Calculated properties

Task: estimate the PET-MAD-S 1.6 (machine-learned potential) result for ordered In₀.₅Al₀.₅P₀.₅Sb₀.₅ (P3m1).
Answer: bulk modulus 57 GPa

Q: What does PW91 give for wurtzite InN (P6₃mc)?
A: The bulk modulus is 122 GPa.
Experimentally, it has a bulk modulus of 125.5 GPa (wurtzite, X-ray diffraction).

Q: What does DFT (LDA) give for ScSbSe₂Te (R3m)?
A: The bulk modulus is 44 GPa.

Q: What does DFT-PBEsol give for Al₆PAs₅ (Pm)?
A: The bulk modulus is 75 GPa.

Q: What does SevenNet-l3i5 (machine-learned potential) give for fcc Cu?
A: The bulk modulus is 155 GPa.
When it is measured, the bulk modulus is 137 GPa (fcc).

Task: estimate the PET-OMat-S (machine-learned potential) result for AuCdGe₈ (Cmmm).
Answer: bulk modulus 57 GPa

Q: What does PET-OMat-S (machine-learned potential) give for PbRuO₃ (Pm-3m)?
A: The bulk modulus is 165 GPa.
Experimentally, PbRuO3 (orthorhombic perovskite Pbnm, Pnma) has a bulk modulus of 189.8 GPa (powder, 300 K, synchrotron XRD in diamond anvil cell).

Task: estimate the PET-MAD-S 1.6 (machine-learned potential) result for ordered Mg₀.₆₂₅Cd₀.₃₇₅Se (P222).
Answer: bulk modulus 48 GPa

Task: estimate the RPBE result for NaSnP (P63mc).
Answer: bulk modulus 24 GPa

Task: estimate the DFT-PBEsol result for ordered CdS₀.₅Se₀.₅ (R3m).
Answer: bulk modulus 57 GPa

Q: What does PET-MAD-S 1.6 (machine-learned potential) give for CdZnPF (P-6m2)?
A: The bulk modulus is 74 GPa.

Task: estimate the rev-vdW-DF2 result for PbBrI (P3m1).
Answer: bulk modulus 15 GPa